PET-OMAD-S+D3(BJ) (machine-learned potential) run on Sb2Se2Te (R3m, No. 160) finished: volume = 26.4 Å³ per atom [experiment: volume 28.79 Å³/atom (diffraction)]
PET-OMAD-S (machine-learned potential) run on ordered ZnTe0.75Se0.25 (Amm2, No. 38) finished: volume = 26.6 Å³ per atom
PBEsol run on As4Ga2In3Sb (Imm2, No. 44) finished: volume = 27.1 Å³ per atom
LDA run on zinc blende Si0.5Ge0.5 finished: volume = 20.6 Å³ per atom
PET-OMat-S (machine-learned potential) run on BaMn2P2 (I4/mmm) finished: volume = 18.6 Å³ per atom
MACE-MPA-0 (machine-learned potential) run on AuPd (Pm-3m, No. 221) finished: volume = 16.9 Å³ per atom
MACE-MPA-0 (machine-learned potential) run on magnesium selenate (Cmcm, No. 63) finished: volume = 12.8 Å³ per atom
PBEsol run on GeO6Te2 (P21/c, No. 14) finished: volume = 14.7 Å³ per atom [experiment: volume 14.81 Å³/atom (293 K, diffraction)]
PBE run on Ga4LiY (P-6m2, No. 187) finished: volume = 19.0 Å³ per atom [experiment: volume 18.48 Å³/atom (diffraction)]
PET-OMAD-S (machine-learned potential) run on Al3As6Ga5InSb3 (P31m, No. 157) finished: volume = 25.2 Å³ per atom
PBE run on Al2CoNiRu2 (P2/m, No. 10) finished: volume = 12.7 Å³ per atom
PBEsol+D3 run on InGaN2 (Pmn21) finished: volume = 13.3 Å³ per atom
MEAM (force field) run on CoFeNi (I4mm, No. 107) finished: volume = 11.3 Å³ per atom
r2SCAN run on HfNi3 (R-3m, No. 166) finished: volume = 12.6 Å³ per atom
CHGNet 0.3.0 (machine-learned potential) run on fluorite CdF2 (Fm-3m) finished: volume = 13.8 Å³ per atom [experiment: volume 13.03 Å³/atom (diffraction)]
PET-MAD-S 1.6 (machine-learned potential) run on ordered Sc0.5In0.5N (P4/mmm, No. 123) finished: volume = 12.0 Å³ per atom
SevenNet-0 (machine-learned potential) run on spinel zinc indate finished: volume = 13.3 Å³ per atom
PET-OMat-S (machine-learned potential) run on Al2CuMg (Cmcm, No. 63) finished: volume = 16.5 Å³ per atom [experiment: volume 16.55 Å³/atom (diffraction)]
EAM (force field) run on Au4Ti (I4/m, No. 87) finished: volume = 17.4 Å³ per atom
MACE-MPA-0+D3(BJ) (machine-learned potential) run on AlInSSe (Pm, No. 6) finished: volume = 25.7 Å³ per atom
PET-OMat-S+D3(BJ) (machine-learned potential) run on I4SSb4Se3 (Pm, No. 6) finished: volume = 30.3 Å³ per atom
PBEsol run on platinum digermanide (Pnnm, No. 58) finished: volume = 17.4 Å³ per atom [experiment: volume 17.39 Å³/atom (diffraction)]
PET-OMat-S (machine-learned potential) run on ordered PtGe0.5Si0.5 (P21/m, No. 11) finished: volume = 16.1 Å³ per atom
bond-order (force field) run on ordered CdTe0.25Se0.75 (P-43m, No. 215) finished: volume = 29.1 Å³ per atom
PBEsol run on CoCuNi (P3m1, No. 156) finished: volume = 10.7 Å³ per atom
PBE run on Al5BN6 (P1, No. 1) finished: volume = 10.1 Å³ per atom
PBE run on Cs2H6SnO6 (R-3) finished: volume = 13.6 Å³ per atom
MACE-MPA-0 (machine-learned potential) run on AuHO2 (Pmn21, No. 31) finished: volume = 10.2 Å³ per atom
SevenNet-0 (machine-learned potential) run on MgCd2Hg2S2Te3 (Cm) finished: volume = 31.6 Å³ per atom
PET-OMAD-S (machine-learned potential) run on As4Ga3In2Sb (R3m, No. 160) finished: volume = 26.1 Å³ per atom
r2SCAN+D3(BJ) run on BaSe2 (C2/c) finished: volume = 33.0 Å³ per atom [experiment: volume 33.10 Å³/atom (diffraction)]
PBE run on AlBMg3S6 (Pmn21, No. 31) finished: volume = 19.8 Å³ per atom